DFT results

As measured, HfO2 (P21/c) has a = 5.116, b = 5.172, c = 5.295 Å (on the paper's own axes). According to PBEsol, monoclinic HfO2 [P21/c] has a cell length a of 5.098 Å, a unit-cell parameter b of 5.174 Å and a c-axis lattice parameter of 5.265 Å. At the PBEsol level, a F_O center (next to 2 Si) in orthorhombic SnSiO4 [Cmmm, #65] (under +1% of biaxial strain in the (001) plane ({001} on the underlying tetragonal axes), 6.25% F) shows a cell length a of 6.338 Å, a unit-cell parameter b of 6.503 Å, a c-axis lattice parameter of 3.064 Å, an average distance from the dopant site to its 2 nearest neighbors of 1.989 Å and a volume change per atom of 4.222 %. According to PBE+D3(BJ), hexagonal InGaSe2 [P63mc, #186] (under -1.5% of biaxial strain in the (0001) plane) has a cell length a of 3.831 Å and a c-axis lattice parameter of 16.50 Å. According to PBEsol, Ta substituting for Hf in HfNb2CN2 [P-3m1] (1 in 4) has a cell length a of 3.138 Å, a c-axis lattice parameter of 7.680 Å, an average distance from the dopant site to its 6 nearest neighbors of 2.210 Å and a volume change per atom of -0.635 %. Experimentally, Cd4HgS5 (phase not stated) has a density of 5.492 g/cm³ (orthorhombic, calculated from X-ray cell). According to r²SCAN, rhombohedral Cd4HgS5 [R3m, #160] has a cell length a of 4.169 Å, a c-axis lattice parameter of 51.00 Å, a volumetric mass density of 5.259 g/cm³, a mean NN distance of 2.550 Å and a shortest interatomic contact of 2.547 Å. At the PBE level, rhombohedral PdNi [R-3m, #166] shows a cell length a of 2.691 Å and a c-axis lattice parameter of 25.55 Å. When YCu (Pm-3m) is measured, a = 3.476 Å. According to PBEsol, CsCl-type YCu has a cell length a of 3.423 Å. According to PBEsol, GaAlN2 [Cm] has a cell length a of 16.34 Å, a unit-cell parameter b of 3.147 Å and a c-axis lattice parameter of 5.093 Å. According to PBE, an In_Sn center in monoclinic SnGeO4 [P21/c, #14] (25% In) has a cell length a of 5.570 Å, a unit-cell parameter b of 4.703 Å, a c-axis lattice parameter of 5.564 Å, an average distance from the dopant site to its 6 nearest neighbors of 2.144 Å and a volume change per atom of 1.135 %. Experiment gives GeS (Pnma) a = 10.481, b = 3.646, c = 4.299 Å (diffraction, on the paper's own axes) and a density of 4.2 g/cm³ (orthorhombic, B16 type). At the rVV10 level, orthorhombic GeS shows a cell length a of 10.82 Å, a unit-cell parameter b of 3.726 Å, a c-axis lattice parameter of 4.413 Å, a volumetric mass density of 3.908 g/cm³, a mean NN distance of 2.487 Å and an average layer spacing d_avg of 5.412 Å. According to r²SCAN, Sb substituting for S (site 4 of 4) in Sn4S5TeSe2 [Cm] (1 in 10) has a cell length a of 13.23 Å, a unit-cell parameter b of 7.828 Å, a c-axis lattice parameter of 7.510 Å, an average distance from the dopant site to its 3 nearest neighbors of 2.937 Å and a volume change per atom of 2.357 %. According to r²SCAN, monoclinic Cd6TeS3Se2 [Cm, #8] has a cell length a of 15.88 Å, a unit-cell parameter b of 4.307 Å and a c-axis lattice parameter of 10.21 Å. At the PBE level, TiTa2NbAl12 [Pmmm] shows a cell length a of 3.849 Å, a unit-cell parameter b of 7.703 Å and a c-axis lattice parameter of 8.609 Å. At the PBEsol level, N substituting for C (site 1 of 5) in MoSi4C5 [R3m] (6.67% N) shows a cell length a of 3.067 Å, a c-axis lattice parameter of 39.50 Å, an average distance from the dopant site to its 4 nearest neighbors of 1.936 Å and a volume change per atom of -0.626 %. At the PBEsol level, rhombohedral AuSbTe2 [R3m, #160] shows a cell length a of 4.138 Å and a c-axis lattice parameter of 21.41 Å. Measurements on SnTe (Fm-3m) find a = 6.28 Å (cubic) and a density of 6.5 g/cm³. According to PBE, rock-salt SnTe has a cell length a of 6.407 Å, a volumetric mass density of 6.220 g/cm³, a mean NN distance of 3.204 Å and an average distance between Sn and its 6 nearest neighbours of 3.204 Å.